AgLaSb2 (P4/nmm) by revPBE → average volume per atom 28 Å3/atom
rhombohedral Sb (R-3m) by OFR2 → average volume per atom 30 Å3/atom [measured: volume 30.21 Å³/atom (299 K, diffraction)]
Ga4Pb4GeS12 (P-421c) by GGA-PBE → average volume per atom 25 Å3/atom [measured: volume 23.43 Å³/atom (293 K, diffraction)]
Sn2P2S6 (Pc) by r²SCAN+rVV10 → average volume per atom 23 Å3/atom [measured: volume 22.86 Å³/atom (diffraction)]
inverse Heusler GaCoFe2 by r²SCAN → average volume per atom 12 Å3/atom [measured: GaCoFe2 (Fm-3m): volume 11.99 Å³/atom (diffraction)]
Pt by r²SCAN+rVV10 → average volume per atom 15 Å3/atom [measured: volume 15.08 Å³/atom (diffraction)]
2H-MoSe2 (P63/mmc) by r²SCAN-L → average volume per atom 22 Å3/atom
Ir by rVV10 → average volume per atom 15 Å3/atom [measured: volume 14.15 Å³/atom (diffraction)]
GaCl3 (C2/m) by PBE+D3 → average volume per atom 30 Å3/atom [measured: volume 29.31 Å³/atom (diffraction)]
AuCu3-type Pt3Tm by r²SCAN+D3 → average volume per atom 16 Å3/atom [measured: volume 16.48 Å³/atom (diffraction)]
rock-salt NaCl (Fm-3m) by revPBE+D3 → average volume per atom 22 Å3/atom [measured: volume 22.43 Å³/atom (298 K, diffraction)]
huanzalaite (WMgO4) by LAK → average volume per atom 11 Å3/atom [measured: volume 11.00 Å³/atom (diffraction)]
NiYSb (F-43m) by rVV10 → average volume per atom 22 Å3/atom [measured: volume 20.96 Å³/atom (diffraction)]
Th3N4 (R-3m) by SCAN → average volume per atom 17 Å3/atom [measured: volume 16.94 Å³/atom (diffraction)]
IrGe (Pnma) by r²SCANh → average volume per atom 15 Å3/atom [measured: volume 15.37 Å³/atom (diffraction)]
BeSO4 (I-4) by LDA → average volume per atom 11 Å3/atom [measured: volume 11.59 Å³/atom (diffraction)]
perovskite KCuF3 (I4/mcm) by RPBE → average volume per atom 16 Å3/atom [measured: volume 13.48 Å³/atom (diffraction)]
hexagonal WC (P-6m2) by HSEsol → average volume per atom 10 Å3/atom [measured: volume 10.32 Å³/atom (diffraction)]
Ba6Ge25 clathrate by HSEsol → average volume per atom 24 Å3/atom
MnCoNiLi3O6 (C2) by r²SCAN+rVV10 → average volume per atom 8 Å3/atom
RbBO2 (R-3c) by GGA-PBE → average volume per atom 17 Å3/atom [measured: volume 16.12 Å³/atom (293 K, diffraction)]
AuIn2 (Fm-3m) by BLYP → average volume per atom 28 Å3/atom [measured: volume 22.91 Å³/atom (diffraction)]
MgFe2O4 (Imma) by vdW-DF3-opt2 → average volume per atom 10 Å3/atom [measured: MgFe2O4 (P4122): volume 9.98 Å³/atom (diffraction)]
pyrite-type NiSe2 by GGA-PBEsol → average volume per atom 16 Å3/atom [measured: volume 17.65 Å³/atom (diffraction)]
C15 Pt2Ho by vdW-DF-cx → average volume per atom 18 Å3/atom [measured: volume 18.19 Å³/atom (diffraction)]
SrO2 (I4/mmm) by rev-vdW-DF2 → average volume per atom 14 Å3/atom [measured: volume 13.76 Å³/atom (diffraction)]
AlPd2 (Pnma) by PET-MAD (a learned potential that was trained on r²SCAN), at its own relaxed structure and not DFT's → average volume per atom 14 Å3/atom
HgBaSe2 (Pmc21) by revTPSS → average volume per atom 31 Å3/atom [measured: volume 30.76 Å³/atom (153 K, diffraction)]
C14 Laves phase Mn2Hf by GGA-PBE → average volume per atom 14 Å3/atom [measured: volume 14.79 Å³/atom (diffraction)]
skutterudite IrAs3 by vdW-DF-cx → average volume per atom 19 Å3/atom [measured: volume 18.97 Å³/atom (diffraction)]
SnCu2S3 (Cc) by vdW-DF2 → average volume per atom 23 Å3/atom [measured: volume 20.06 Å³/atom (293 K, diffraction)]
AgAsSe2 (R-3m) by HSEsol → average volume per atom 21 Å3/atom [measured: volume 22.54 Å³/atom (diffraction)]